formula  space group  system  functional  remark  result  lab value
monoclinic SnGe2SiO8  P2/m, monoclinic  -  r2SCAN  -  conduction-band effective mass 0.29 m₀  -
monoclinic SnIn4O8  C2/m, monoclinic  uniaxial strain ε = -0.8% along [001]  MACE-MPA-0 (machine-learned potential)  -  cell volume per atom 15.0 Å³/atom  -
orthorhombic MnO  Cmc2_1, orthorhombic  ε_biax = -3% in the (001) plane  TASK  -  largest on-site spin moment 4.467 μB  unstrained MnO (phase not stated): ordered moment 4.58 μB (for Mn, type-II antiferromagnetic phase)
monoclinic PtSnS3Se  Cm, monoclinic  uniaxial strain ε = +3% along [001]  rVV10  -  elastic strain energy 6.803 meV per atom; axial stress under uniaxial loading (tensile positive) 3.266 GPa  -
monoclinic CaGeP2O8  C2/m, monoclinic  -  LDA  -  cell volume per atom 11.0 Å³/atom  CaGeP2O8 (C2/c): volume 11.48 Å³/atom (293 K, diffraction)
orthorhombic Cr4N  Cmmm, orthorhombic  at 5 gigapascals  HSE06  -  D(E) averaged from about 0.2 eV below to about 0.2 eV above EF 0.749 states/eV per atom  -
cubic ZnCd2Mg  Fm-3m, cubic  -  PBEsol  doubtful: the cell is unstable against strain in DFT  elastic stiffness constant C11 39.50 GPa; elastic stiffness constant C12 62.50 GPa; elastic stiffness constant C44 9.86 GPa  -
rhombohedral Ge7Si5C2  R3m, rhombohedral  -  r2SCAN  -  lowest q = 0 optical phonon frequency ν_opt (minus sign if imaginary) 46.58 cm-1  -
triclinic AlGaHgTeS2Se  P1, triclinic  -  r2SCAN  -  ε∞ (isotropic average) 6.881; directionally averaged long-wavelength refractive index 2.623  -
hexagonal Zn4CuHf  P6/mmm, hexagonal  -  PBEsol  -  D(E) averaged from about 0.2 eV below to about 0.2 eV above EF 0.390 states/eV per atom; VRH shear modulus G 36.56 GPa; polycrystalline Young's modulus (Hill) 99.55 GPa; elastic stiffness constant C11 215.4 GPa; elastic stiffness constant C12 80.46 GPa; elastic stiffness constant C13 73.94 GPa  -
orthorhombic Al2Co2SiGe  Imma, orthorhombic  -  LDA  -  D(E) averaged from about 0.4 eV below to about 0.4 eV above EF 0.562 states/eV per atom; largest on-site spin moment 0.000 μB  -
cubic SnCdNaK  F-43m, cubic  -  PBEsol  -  incompressibility 25 GPa  -
rhombohedral SiP  R-3m, rhombohedral  ε_biax = +1% in the (0001) plane  PBEsol on HSE06 bands + spin-orbit coupling  doubtful  300 K electron mobility, perpendicular to the plane of strain 83.26 cm²/(V s); directionally averaged hole mobility at 300 K 427.6 cm²/(V s); hole mobility at 300 K averaged over directions in the strained plane 207.2 cm²/(V s); 300 K hole mobility in the direction normal to the strained plane 868.6 cm²/(V s)  -
tetragonal In4TaHf  P4/mmm, tetragonal  -  LDA  -  D(E) averaged from about 0.4 eV below to about 0.4 eV above EF 0.509 states/eV per atom  -
tetragonal Al4AsSb3  P-4m2, tetragonal  uniaxial strain ε = +2% along [100]  r2SCAN  -  lowest q = 0 optical phonon frequency ν_opt (minus sign if imaginary) 63.90 cm-1; average lattice thermal conductivity at 300 K 39.34 W m⁻¹ K⁻¹; phonon thermal conductivity κph in the plane normal to c at 300 K 43.32 W m⁻¹ K⁻¹; κph ∥ c at 300 K 31.37 W m⁻¹ K⁻¹; mean phonon thermal conductivity κph at 300 K, excluding phonon-isotope scattering 40.77 W m⁻¹ K⁻¹  -
SnSi3CGe3  Pmm2  -  r2SCAN  -  lowest q = 0 optical phonon frequency ν_opt (minus sign if imaginary) 98.95 cm-1  -